| Formula | Space group | System | experiment | Functional | Remark | Result |
|---|---|---|---|---|---|---|
| In6Ga2N5As3 | P3m1 | - | - | HSE06 | - | density of states within about 0.4 eV of the Fermi level 0.077 states/eV per atom |
| Pb7S4Se3 | Cm | point defect Au_Pb (site 7 of 7), 1 out of 21 | - | PET-OMAD-S (machine-learned potential) | - | substitution energy 1.7 eV |
| scheelite-type VScO4(001) | - | t_film = 10.5 Å | bulk VScO4 (I41/amd): optical gap = 3.49 eV (77 K, lowest band of the luminescence excitation spectrum) | HSE06 | - | calculated band gap 4.1 eV |
| TeAsCl | - | 2D sheet | - | r2SCAN | doubtful | ionization energy 5.5 eV |
| SnIn2Ag8(110) | C2/m | t_film = 8.1 Å | - | r2SCAN | - | surface energy 0.9 J/m2 |
| HgCu2SiO4 | Pmn2_1 | - | - | HSE06 | - | calculated band gap 0.2 eV |
| chalcopyrite GaAgS2 | - | point defect P_Ag, 1 out of 10 | undoped GaAgS2 (I-42d): band gap = 2.64 eV (300 K, direct, absorption) | r²SCANh | - | calculated widest gap near the Fermi level 1.491 eV; calculated gap between filled and empty levels 1.491 eV |
| Mo | - | point defect Sc_Mo, 1 out of 32 | - | OFR2 | doubtful: it includes the strain energy of another functional's geometry | substitution energy -0.2 eV |
| Pt4Pd3Sb | I4/mmm | (100) surface, 4.0 Å film | - | PBEsol | - | work function 5.3 eV |
| Ni2SiO4 spinel | - | point defect Ca_Ni, 1 out of 16 | - | r²SCAN+rVV10 | - | net spin moment of the cell 30 μB; largest spin moment on one atom 1.684 μB |
| MgSiO3 ilmenite | - | point defect Sn_Si, 1 out of 14 | undoped MgSiO3 (enstatite, Pbca): band gap = 8.8 eV (300 K, normal-incidence specular reflectance) | r2SCAN | - | calculated widest gap near the Fermi level 6.223 eV; calculated gap between filled and empty levels 6.223 eV |
| NiCuAl | I4mm | neutral N interstitial, 27-atom cell, from the pure elements | - | PBEsol | - | defect formation energy 0.9 eV |
| Al2BAs3(010) | Imm2 | t_film = 11.4 Å | - | PBEsol+D3(BJ) | - | electron affinity 4.1 eV |
| KGaH2 | Cmcm | (001) surface, 9.0 Å film | - | HSE06 | - | calculated band gap 0.8 eV |
| NbZrHfN3 | P-6m2 | point defect Ti_Hf, 1 out of 8 | - | r2SCAN | - | lattice constant a 3.089 Å; lattice constant c 16.46 Å; mean distance from the doped site to its 6 nearest neighbours 2.226 Å; change in volume per atom -0.690 % |
| Rb3LuF6 | C2/m | - | - | PET-MAD-S 1.6 (machine-learned potential) | - | energy of formation -3.6 eV/atom |